Simulation summary

crystal, space group, case, method, remark, calculated band gap [eV], experimental value
Ge2 Rh1 Ru1 Th2, "Imm2, no. 44", -, r2SCAN, -, 0.00, -
rhombohedral cesium lead fluoride, -, -, DD-r²SCANH with spin-orbit coupling, -, 5.50, -
I2 Mo1 Se2 W1, "Imm2, no. 44", -, r2SCAN, -, 1.16, -
B2 Ba1 F4 O2, "P21/c, no. 14", -, r2SCAN, -, 6.30, -
olivine-type LiScSiO4, -, -, HSE06, -, 6.65, -
AcICl3, P-1, -, HSE06, -, 2.79, -
As2 F1 Mn2 Rb3, "I4/mmm, no. 139", -, PBE, -, 0.00, -
Mo1 N6 W1 Y2, "Pc, no. 7", -, HSE06, -, 2.15, -
NaH4BO4 (sodium tetrahydroxyborate), "I41/a, no. 88", -, HSE06, -, 7.34, -
ErCl3 (erbium chloride), "C2/m, no. 12", -, HSE06, 4f levels left out, 6.00, -
Ba1 Cd1 Na2 P2, "Pmc21, no. 26", -, r²SCAN+rVV10, -, 0.59, -
Co4 Gd1 Si3 Zn1, "I4mm, no. 107", -, r2SCAN, -, 0.00, -
La1 Na3 O3, "Pm-3m, no. 221", -, HSE06, -, 2.33, -
NbCuSn, P63/mmc, no spin, r2SCAN, -, 0.00, -
Ag1 La2 Rb1 Se4, "R-3m, no. 166", -, r2SCAN, -, 2.42, -
Fe5 Li9 O14, "P1, no. 1", -, r²SCAN+U, -, 0.42, -
Ag2 C12 Se3 Sr2, "P1, no. 1", -, r²SCAN+rVV10, -, 0.00, -
Ce1 O5 Y2, "Cm, no. 8", -, r2SCAN, -, 2.00, -
KCl3, P4/nmm, -, HSE06, -, 3.63, -
NiW2O6, P42/mnm, -, HSE06, -, 1.55, -
rhombohedral CaC6, -, -, r2SCAN, -, 0.00, "band gap 0 eV (a metal, no gap)"
Zr2N2S, P63/mmc, -, HSE06, -, 1.42, "Zr2N2S (P63/mmc): optical gap 2.9 eV (film, nanostructure, 99 nm, ellipsometry)"
Cd1 Hg2 Se4 Tl2, "C2/m, no. 12", -, HSE06, -, 0.49, -
Cs1 Nd2 Te6, "I4/mmm, no. 139", -, r²SCAN+rVV10, 4f levels left out, 0.00, -
PbO·2H2O, Cmc21, -, HSE06, -, 3.05, -
Rb2NiI6, Fm-3m, -, HSE06, -, 0.00, -
CIF3 (trifluoroiodomethane), "Cmce, no. 64", -, r²SCAN+rVV10, -, 3.73, -
Ag2 Hf1 K2 S4, "C222, no. 21", -, r²SCAN+rVV10, -, 2.23, -
C15 F2 Tl2, "P321, no. 150", -, r²SCAN+rVV10, -, 0.00, -
CCl4 (carbon tetrachloride), "Cmcm, no. 63", -, r²SCAN+D4, -, 4.53, -
Cl1 Ni1 O3 Sr2, "P4/nmm, no. 129", -, r²SCAN+U, -, 0.00, -
Ba1 Mo2 O8 Rb2, "R-3m, no. 166", -, HSE06, -, 6.03, optical gap 4.4 eV (UV/Vis-NIR absorption edge)